First-principles data

monoclinic yttrium scandium aluminum nitride YSc4AlN6 in Pm / AM05 (remark: doubtful: the gap is so narrow that the bands may be crossed or inverted) / calculated band gap: 0.11 eV
trigonal ordered Ga0.5Al0.5N in P3m1, under biaxial strain of -1.5% in the (0001) plane / PW91 / average volume per atom: 11.1 Å3/atom
hexagonal strontium oxide in P63/mmc, wurtzite starting geometry / HSE06@PBE / calculated E_g (direct): 4.234 eV [lab value: SrO (NaCl structure, Fm-3m): smallest direct gap 5.79 eV (2 K, at X)]
Fe3Si in Fm-3m, at 20 GPa / r2SCAN (remark: doubtful) / average volume per atom: 10.3 Å3/atom [lab value: Fe3Si (Fm-3m) at ambient pressure: volume 11.24 Å³/atom (diffraction)]
ZrSSe, sheet, +3% biaxial strain in its plane / r2SCAN / directional harmonic mean hole mass ⟨1/m_h*⟩⁻¹: 0.254 mₑ / energy relative to the unstrained structure: 19.34 meV per atom / average in-plane stress (tensile positive): 2.430 N/m
rhombohedral sodium chromium selenide NaCrSe2 in R-3m, shear strain of +4.5% between the [0001] and [1-100] directions / PBEsol (remark: without LO-TO splitting) / highest phonon wavenumber at q = 0 (without LO–TO splitting): 267 1/cm
trigonal ordered ZnS0.5Te0.5 in P3m1, -1.5% axial strain in the [1-100] direction / PBEsol / a-axis lattice constant: 4.001 Å / unit cell dimension c: 19.91 Å / D_calc: 5.186 g/cm^3 / average nearest-neighbor distance: 2.405 Å / d_min(S–first shell): 2.301 Å / longest center-to-vertex distance in the S coordination polyhedron: 2.419 Å
tetragonal lanthanum ruthenium germanide LaRu2Ge2 in I4/mmm, under biaxial strain of +2% in the (110) plane / PBE / D(E) averaged from about 0.2 eV below to about 0.2 eV above E_F: 0.483 states/eV per atom / energy relative to the unstrained structure: 10.29 meV per atom / average in-plane stress (tensile positive): 4.061 GPa
tungsten rhenium oxide WReO6, 2D sheet, ε_biax = +2.4% in plane / PBE / energy relative to the unstrained structure: 20.02 meV per atom / average in-plane stress (tensile positive): 7.188 N/m
hexagonal Mo3ReS6Se2 in P-6m2, +1% axial strain in the [1-100] direction / PBE+D3(BJ) / a-axis lattice constant: 3.214 Å / unit cell dimension c: 24.27 Å / D_calc: 6.347 g/cm^3 / average nearest-neighbor distance: 2.419 Å / d_min(Re–first shell): 2.387 Å / longest center-to-vertex distance in the Re coordination polyhedron: 2.391 Å
hexagonal vanadium tantalum carbide VTaC2 in P-6m2 / SevenNet-l3i5 (machine-learned potential) / shear modulus (VRH average): 65.38 GPa / Young's modulus (Voigt–Reuss–Hill average): 179.9 GPa / stiffness matrix element C11: 349.5 GPa / stiffness matrix element C12: 319.8 GPa / stiffness matrix element C13: 34.36 GPa / stiffness matrix element C33: 690.4 GPa
trigonal tungsten molybdenum vanadium sulfide WMo2VS8 in P3m1 / PBE+D3(BJ) / a-axis lattice constant: 3.149 Å / unit cell dimension c: 23.89 Å / D_calc: 5.529 g/cm^3 / average nearest-neighbor distance: 2.388 Å / d_min(V–first shell): 2.347 Å / longest center-to-vertex distance in the V coordination polyhedron: 2.348 Å